α-beryllium oxide was studied in r²SCAN+D3(BJ), where its cell volume per atom equals 7 Å³ per atom. Experimentally, it has a volume of 6.90 Å³/atom (diffraction).